Computed values

Within DFT (PBE), RuCoNiGe6 (space group P3m1) is found to have an atomic volume of 16.4 Å³/atom.

Within GW (G0W0 from PBEsol), Ge2Si (space group C2/m) (at 4 GPa) is found to have a calculated band gap of 0.88 eV.

Within DFT (PBEsol), WMo$_5$N$_6$ (space group C2/m, monoclinic) (uniaxial [010] strain of -1%) is found to have a maximum first-shell bond length around tungsten of 2.148 Å and an average Poisson strain of 0.259 %.

Within CHGNet 0.3.0 (machine-learned potential), ordered Ge$_{0.5}$Si$_{0.5}$O$_2$ (space group P$\bar{4}$2$_1$m, tetragonal) (-1% (001) biaxial strain) is found to have an E(ε) − E(0) of 2.121 meV per atom and a mean in-plane stress (negative in compression) of -3.982 GPa.

Within PET-OMat-S (machine-learned potential), CoCuAl$_2$ (space group Fm$\bar{3}$m, cubic) is found to have a longitudinal acoustic velocity (polycrystalline average) of 6.194 km s⁻¹, a S-wave velocity of the polycrystalline material of 3.221 km s⁻¹ and a θ$_D$ from the mean sound velocity of 463.6 K.

Within RPBE, La2CdPb (space group Amm2) is found to have a ΔH$_f$ of -0.43 eV atom⁻¹.

Within SevenNet-l3i5 (machine-learned potential), rock-salt HfC (space group Fm-3m) (+1.5% uniaxial strain along [001], other dimensions held) is found to have a lowest zone-center optical phonon frequency (negative if imaginary) of 265.0 cm⁻¹.

Within DFT (PBEsol), AlN (uniaxial [11$\bar{2}$0] strain of -2.4%) is found to have a calculated min. direct gap of 4.271 eV. Experimentally, unstrained AlN (2H wurtzite, P63mc) has a band gap of 6.3 eV (direct).

A free-standing 2D crystal of PtSSe was studied in DFT (PBEsol) (remark: doubtful), where its electron affinity χ equals 4.80 eV.

Within r2SCAN meta-GGA, ordered TiSi$_{0.5}$Ge$_{0.5}$ (space group C2/m, monoclinic) ((001) biaxial strain, ε$_∥$ = +2%, ε$_⊥$ = 0) is found to have a lowest zone-center optical phonon frequency (negative if imaginary) of -35.60 cm⁻¹.

Within MS2, ordered AlP$_{0.5}$Sb$_{0.5}$ (space group P3m1, trigonal) (remark: doubtful: it includes the strain energy of another functional's geometry) is found to have a ΔH$_f$ of -0.40 eV atom⁻¹.

ordered In$_{0.5}$Ga$_{0.5}$S$_{0.5}$Se$_{0.5}$ (space group P$\bar{6}$m2, hexagonal) (+1.5% (0001) biaxial strain) was studied in PBE+D3(BJ), where its E(ε) − E(0) equals 3.263 meV per atom and its mean in-plane stress (negative in compression) equals 1.345 GPa.

Within DFT (PBE), a free-standing 2D crystal of ordered W$_{0.5}$Mo$_{0.5}$Te$_2$ (biaxial in-plane strain ε = +0.75%) is found to have a work function φ of 4.35 eV.

Within PW91, ordered Sc$_{0.25}$Ga$_{0.25}$Al$_{0.5}$N (space group P3m1, trigonal) is found to have an electron effective mass m* of 0.95 m₀.

Within DFT (PBE), FeCoPtNi (space group Pmmm, orthorhombic) (uniaxial [010] strain of +1%) is found to have an average DOS within approximately ±0.2 eV of the Fermi level of 0.677 states/eV per atom, a DOS spin polarization near E$_F$ of -40.76 % and a maximum atom-resolved spin moment of 2.893 Bohr magnetons.

ordered In$_{0.25}$Al$_{0.75}$N (space group P3m1, trigonal) was studied in HSE06@PBE, where its calculated band gap equals 2.46 eV.

Ba$_2$ScTaO$_6$ (space group Pmm2, orthorhombic) (uniaxial [100] strain of -3%) was studied in MACE-MPA-0 (machine-learned potential), where its atomic volume equals 14.4 Å³/atom.

Within CHGNet 0.3.0 (machine-learned potential), Mn$_3$Co$_2$O$_5$ (space group R$\bar{3}$m, rhombohedral) (-1.5% (11$\bar{2}$0) biaxial strain) is found to have an E(ε) − E(0) of 2.174 meV per atom and a mean in-plane stress (negative in compression) of -2.187 GPa.

GaAl$_2$P$_3$ (space group P3m1, trigonal) was studied in DFT-LDA, where its calculated min. direct gap equals 1.685 eV.

Ni$_3$Al (space group Fm$\bar{3}$m, cubic) was studied in DFT-LDA, where its atomic volume equals 10.6 Å³/atom.

simple cubic Ge (space group Pm-3m) was studied in DFT (PBE), where its lattice parameter a equals 2.707 Å, its calculated density equals 6.078 g cm⁻³ and its ⟨d$_{NN}$⟩ equals 2.707 Å. Experiment gives Ge (cubic, Fd-3m) a density of 5.323 g/cm³ (298 K).

ordered AlP$_{0.8}$As$_{0.2}$ (space group I$\bar{4}$, tetragonal) was studied in PET-OMat-S+D3(BJ) (machine-learned potential), where its lowest zone-center optical phonon frequency (negative if imaginary) equals 133.7 cm⁻¹.

Within DFT (PBEsol), HfCoPt$_2$Si$_4$ (space group Pm, monoclinic) (in the unit cell of HfCoNi$_2$Si$_4$) is found to have an average DOS within approximately ±0.2 eV of the Fermi level of 0.393 states/eV per atom.

Within PBE+D3(BJ), ZrSnS3Te (space group P3m1) (-0.5% biaxial strain in the (0001) plane) is found to have an average DOS within approximately ±0.4 eV of the Fermi level of 0.248 states/eV per atom, an E(ε) − E(0) of 0.546 meV per atom and a mean in-plane stress (negative in compression) of -0.517 GPa.

ZrTe$_2$ (space group P$\bar{3}$m1, trigonal) (+1.5% (0001) biaxial strain) was studied in PBE+D3(BJ), where its calculated band gap equals 0.00 eV.

Hf$_4$Al$_2$CN (space group P$\bar{3}$m1, trigonal) was studied in DFT (PBE), where its average DOS within approximately ±0.2 eV of the Fermi level equals 0.351 states/eV per atom.

SnSb$_2$O$_6$ (space group R3, rhombohedral) (uniaxial [11$\bar{2}$0] strain of +1%) was studied in DFT-LDA (remark: doubtful), where its reciprocal of the direction-averaged inverse hole effective mass equals 2.276 m₀.

Y$_2$ZrO$_5$ (space group C2/c, monoclinic) was studied in DFT (PBE) (remark: without LO-TO splitting), where its highest-frequency Γ mode without LO–TO splitting equals 679 cm⁻¹.

Within MACE-MPA-0 (machine-learned potential), Ru6Rh7Co (space group P3m1) is found to have a ΔH$_f$ of 0.04 eV atom⁻¹.

Within DFT (PBEsol), ordered Mg$_{0.5}$Zn$_{0.5}$O (space group P3m1, trigonal) is found to have a calculated min. direct gap of 1.529 eV. When Mg0.5Zn0.5O (alloy, P63mc) is measured, the band gap is 4.5 eV (film).

Within MACE-MPA-0 (machine-learned potential), NiCo$_2$B (space group Pnma, orthorhombic) is found to have an atomic volume of 9.4 Å³/atom.

Within DFT-LDA, B2NAs (space group R3m) (on the lattice of B2NP) is found to have an average DOS within approximately ±0.2 eV of the Fermi level of 0.069 states/eV per atom.